DFT results

crystal  space group  system  experiment  theory  volume per atom [Å^3/atom]
Zn2SrSb2  P-3m1  -  volume 27.06 Å³/atom (diffraction)  r2SCAN+rVV10  26.8
YbCoC2  Amm2  -  -  r2SCAN  11.7
WTiCs2N4  I-4  -  -  r2SCAN  20.2
RbScTe2  R-3m  -  -  r2SCAN+rVV10  33.6
BeGeN2  Pna21  -  -  r2SCAN+rVV10  9.1
CaBe2Cl6  C2/c  -  -  r2SCAN+rVV10  22.7
RuMg2H6  I4/m  -  -  r2SCAN  8.1
ZnBaP2  P21/m  -  -  r2SCAN+rVV10  22.8
CaAuGe  P63/mmc  -  CaAuGe (Pnma): volume 20.76 Å³/atom (diffraction)  r2SCAN  22.5
InLuSe2  R-3m  -  -  r2SCAN+rVV10  26.9
Ti2LaSrO6  I-42m  -  -  r2SCAN  12.0
SbI2F6  Fmmm  -  -  optB86b-vdW  20.9
TiP2  C2/m  -  -  PBEsol  15.0
In7GeIrO8  F-43m  -  -  r2SCAN  15.4
IrRh  C2/m  -  -  r2SCAN  13.9
LaLuZn2  Fm-3m  -  -  r2SCAN  23.8
Pb2OF2  P42/mcm  -  Pb2OF2 (P42/nmc): volume 19.02 Å³/atom (diffraction)  r2SCAN  20.4
titanite-type CaGe2O5  C2/c  -  CaGe2O5 (P1): volume 11.28 Å³/atom (diffraction)  r2SCAN  11.4
Ac2RuZn  Amm2  -  -  r2SCAN  28.2
Pt2AcSrP2  P21  -  -  r2SCAN  22.4
AcTeSe  P4/nmm  -  -  r2SCAN+rVV10  30.9
Cs2Ca2O3  P21/c  -  -  r2SCAN+rVV10  21.6
Ti2CaSrO6  R3  treated as non-magnetic  -  r2SCAN+rVV10  11.6
GeO2  P41212  -  GeO2 (P42/mnm): volume 9.20 Å³/atom (diffraction)  r2SCAN+rVV10  14.0